At the r2SCAN meta-GGA level, Bi2GeTe4 (R-3m) shows a vertical energy spacing from the valence band edge to the next band below of 1.15 eV.
At the r2SCAN meta-GGA level, tetragonal In₅RhY (P4/mmm) shows a formation enthalpy of -0.5 eV atom⁻¹.
At the the study of adsorption in HSE06+D4 (starting from r²SCAN+rVV10's structures) level, the (001) surface of ThSnSe (P4/nmm) shows an energy change on oxygen adsorption using the HSE06 hybrid functional with Grimme's D4 dispersion of 0.36 eV.
At the r2SCAN meta-GGA level, tetragonal BeGa₂GeN₄ (I4̄2m) shows a formation enthalpy of -0.7 eV atom⁻¹.
According to the study of a molecule's splitting in DFT (r²SCAN, on a path from the gas that only a learned potential relaxed), the (101) surface of tetragonal Ge₁₀Y₁₁ (I4/mmm) (remark: on the YGe side of (101)) has a r2SCAN activation energy for H₂ dissociation from the gas phase of 0 eV.
At the r2SCAN meta-GGA level, YAB (Al₃B₄O₁₂Y) shows a shear modulus of 92 GPa and an E-modulus of 239 GPa.
According to r2SCAN meta-GGA, trigonal Al₆Ni₅ (P3̄m1) has a compression modulus of 159 GPa.
At the HSE06 hybrid DFT level, tetragonal As₄Ge₂HgZn (I4̄) shows a calculated lowest direct bandgap of 0.37 eV and a calculated energy gap including spin-orbit interaction of 0.24 eV.
According to r²SCAN+rVV10, hexagonal CHf₂Pb (P6₃/mmc) has a total magnetic moment per atom of 0.0 μ_B/atom.
At the r2SCAN meta-GGA level, the (112̄0) surface of D019 Fe₃Sn shows a WF of 4.2 eV.
According to DFT (PBEsol), the (001) surface of Zr3AsTe3 (P21/m) has a WF of 4.4 eV.
According to HSE06 hybrid DFT, RbNaPbO3 (C2/c) has a calculated lowest direct bandgap of 2.66 eV.
According to RPBE, the (11-20) surface of PtCd2In (P63/mmc) (remark: perhaps lowered by a distortion) has a surface energy per unit area of 0.5 J m-2.
At the a search for hops corrected in HSE06 (with a learned potential, which alone relaxed some or all structures) level, trigonal KO₈ScSi₂Sr₂ (P3̄m1) shows a HSE06 diffusion barrier for interstitial hydrogen along the most favourable path of 0.628 eV.
Measurements on NdO4Ta (C2/c) find a volume of 13.06 Å³/atom (diffraction). According to r2SCAN meta-GGA, fergusonite-type NdO₄Ta has an atomic volume of 13 Å³/atom.
At the r2SCAN meta-GGA level, orthorhombic Ag₂SeSiTe₂ (Cmc2₁) shows a formation enthalpy of -0.2 eV atom⁻¹.
According to r2SCAN meta-GGA, tetragonal Al₂Co₃Si (P4/mmm) has a D_calc of 6.50 g/cm3, a decomposition energy (negative if stable) of 10 meV/atom, a cohesive energy of 4.86 eV atom⁻¹ and a Fermi-level density of states of 0.34 per eV per atom.
At the r2SCAN meta-GGA level, cubic CGaSm₃ (Pm3̄m) shows a formation enthalpy of -0.5 eV atom⁻¹.
According to DFT (PBEsol), the (111̄) surface of baddeleyite-type NOTa has a valence band maximum below the vacuum level of 6.4 eV.
Experimentally, Sb2Se2S (alloy, Pnma) has a band gap of 1.25 eV (nanostructure, optical absorption). At the HSE06 hybrid DFT level, Sb2Se2S (Pnma) shows a calculated Eg of 1.6 eV.
As measured, Cr4K2O13 (Pc) has a volume of 16.19 Å³/atom (diffraction). According to r²SCAN+U, monoclinic Cr₄K₂O₁₃ (Pc) has an atomic volume of 16 Å³/atom.
At the r²SCAN+rVV10 level, cubic GaPtV₆ (Pm3̄) (remark: the magnetic order is undecided) shows a total magnetic moment per atom of 0.0 μ_B/atom.
According to r2SCAN meta-GGA, the (0001) surface of hexagonal Ca₂ClCo₂ (P6₃/mmc) has a surface energy per unit area of 0.4 J m-2.
According to r2SCAN meta-GGA, the (107) surface of FeCo6 (I4/mmm) has a WF of 4.9 eV.